TlLiCa3O4 in Cm was studied in r2SCAN, where its atomic volume equals 16 Å³/atom.
tetragonal Mo4GaGe in P4/mmm, #123 was studied in r2SCAN, where its atomic volume equals 15 Å³/atom.
Within r2SCAN+SOC, orthorhombic In2Te in Cmcm, #63 is found to have an atomic volume of 31 Å³/atom.
Ga2SeS in R3m (-1% biaxial strain in the (0001) plane) was studied in rev-vdW-DF2, where its atomic volume equals 23 Å³/atom.
Within BEEF-vdW, trigonal Zr3SSeTe4 in P3m1, #156 is found to have an atomic volume of 30 Å³/atom.
Within PBEsol, trigonal K3HCl2 in P-3m1, #164 is found to have an atomic volume of 28 Å³/atom.
Within rev-vdW-DF2, α-PtO2 in P63mc, #186 (-1% biaxial strain parallel to (0001)) is found to have an atomic volume of 12 Å³/atom.
Within SOGGA11, tetragonal Mg4AuCu in I422, #97 is found to have an atomic volume of 20 Å³/atom.
Within r2SCANh+SOC, rhombohedral SrSnS3 in R-3c, #167 is found to have an atomic volume of 24 Å³/atom.
Within PBEsol, tetragonal Bi2O2Se in I4/mmm, #139 (at 5 GPa) is found to have an atomic volume of 17 Å³/atom. In the lab, Bi2O2Se (I4/mmm) at ambient pressure shows a volume of 18.49 Å³/atom (diffraction).
Within LDA, hexagonal Co3N in P-6m2, #187 is found to have an atomic volume of 9 Å³/atom.
CdGeP2 chalcopyrite (-3% biaxial strain parallel to (110)) was studied in LDA, where its atomic volume equals 21 Å³/atom. When unstrained CdGeP2 (I-42d) is measured, the volume is 22.15 Å³/atom (diffraction).